Computed values

Ag1 Hf2 Sb1 Ti4 in #6 / AM05 / density of states within about 0.2 eV of the Fermi energy: 0.918 states/eV per atom
Rb2PdF3I in Amm2 / DFT-r2SCAN / CBM effective mass: 1.08 m₀
ScNi2InN in P4/mmm / DFT-r2SCAN / K0: 146 GPa
Al2 Fe1 Mg2 S6 in #12 / PET-OMat-S (machine-learned potential) / heat of formation: -0.97 eV atom⁻¹
As1 La1 Pt5 in #123 / LAK / density of states within about 0.2 eV of the Fermi energy: 0.377 states/eV per atom
Nb1 Se2 Te2 Zr1 in #164 / r2SCAN+rVV10 / density of states within about 0.2 eV of the Fermi energy: 0.602 states/eV per atom
Ni2 Re1 Rh5 in #139 / PBEsol+DMFT / largest paramagnetic-state d-shell local moment at long times: 0.262 μB / maximum instantaneous local moment of a d shell: 1.299 μB / mass enhancement factor: 1.542
Li1 Mg1 Pt3 Si1 in #160 / DFT-HSE06 / cell volume per atom: 15.6 Å³/atom
AlGaS2Se in Cmc21, -0.8% biaxial strain in the (010) plane / GLLB-SC / CBM effective mass: 0.43 m₀
Fe1 Pd1 Pt4 Sb1 in #123 / N12 / density of states within about 0.4 eV of the Fermi energy: 0.655 states/eV per atom / maximum atom-resolved spin moment: 3.130 μB
Ag1 Cu1 Se4 Sn1 Zn1 in #5, C2 order / DFT-r2SCAN / cell volume per atom: 24.7 Å³/atom
Al2 As4 Ga5 Sb3 in #160 / DFT-r2SCAN / lattice parameter along the a axis: 4.159 angstrom / unit cell dimension c: 71.37 angstrom / crystallographic density Dx: 4.974 g/cm^3 / mean nearest-neighbor separation: 2.507 angstrom
Co2 Fe3 Ni1 Pt6 in #38, at 4.5 GPa / DFT-PBEsol / cell volume per atom: 12.9 Å³/atom
Co2 Hf1 P2 in #139 / DFT-r2SCAN / heat of formation: -0.83 eV atom⁻¹
Co1 Fe1 I1 P1, ultrathin sheet, +3% biaxial strain in its plane / DFT (LDA) / calculated energy band gap: 0.00 eV
C6H10O3 in #145 / SCAN+rVV10 / cell volume per atom: 8.0 Å³/atom; vs measured: volume 8.81 Å³/atom (180 K, diffraction)
Au1 Nb6 V1 in #38 / PET-MAD-S 1.6 (machine-learned potential) / K0: 145 GPa
Mg1 O10 P2 V2 in #12, -1% uniaxial strain along [010] / DFT-HSE06 / net spin moment: 0.13 Bohr magnetons per atom
Co1 Ir3 in #221, -1.2% biaxial strain in the (001) plane / DFT-r2SCAN / density of states within about 0.2 eV of the Fermi energy: 1.347 states/eV per atom / mean magnitude of the group velocity on the Fermi surface: 4.175 10⁵ m/s / strain energy: 7.516 meV per atom / average in-plane stress (σxx + σyy)/2 (tensile > 0): -7.552 GPa
Cu1 Ir3 Pd2 in #164, at 3 GPa / mBEEF / density of states within about 0.2 eV of the Fermi energy: 1.177 states/eV per atom
Co3 Ir1 Sb4 Ti4 in #215 / DFT-HSE06 / strong-absorption onset (α = 10 μm⁻¹): 2.429 eV / R(589 nm): 42.14 % / refractive index at 193 nm: 2.043 / extinction coefficient at 193 nm: 2.073
Al3 Nb4 in #191 / DFT-r2SCAN / K0: 165 GPa
Cu1 S2 Se1 Sr1 Y1 in #63 / SCAN0 / calculated minimum direct energy gap: 3.176 eV
infinite-layer SrCuO2 in P4/mmm / DFT-HSE06 / cell volume per atom: 13.2 Å³/atom
Cu2 Pd4 Si1 Y1 in #166 / PET-OMAD-S (machine-learned potential) / lowest optical phonon frequency at Γ (imaginary shown as negative): 71.38 1/cm
Co4 Cr3 Fe1 in #139 / AM05 (remark: doubtful) / calculated energy band gap: 0.00 eV
Au1 Li3 Zn1 in #15, on the lattice of Pd3AuZn / DFT-r2SCAN / mean nearest-neighbor separation: 2.714 angstrom / avg. NN distance at the Li site (12 neighbors): 2.785 angstrom
Co2 Fe1 Sn1 in #123 / optPBE-vdW / net spin moment: 1.34 Bohr magnetons per atom; vs measured: Co2 Fe1 Sn1 (Fm-3m): saturation moment per atom 1.295 μB (film, 5 K, magnetometry)
RhPdBi in P4/nmm / SevenNet-l3i5 (machine-learned potential) / cell volume per atom: 19.3 Å³/atom
Al2 Ba3 O6 in #139 / DFT-PBEsol / heat of formation: -2.89 eV atom⁻¹; vs measured: Al2 Ba3 O6 (Pa-3): formation enthalpy -3508.3 kJ/mol (298 K)
Ag2 Au2 Ba1 Mg6 in #38 / DFT-r2SCAN / density of states within about 0.4 eV of the Fermi energy: 0.486 states/eV per atom
eta-AuSn4 in Ccce, +1.8% shear strain between [001] and [100] / vdW-DF3-opt2 / density of states within about 0.2 eV of the Fermi energy: 0.453 states/eV per atom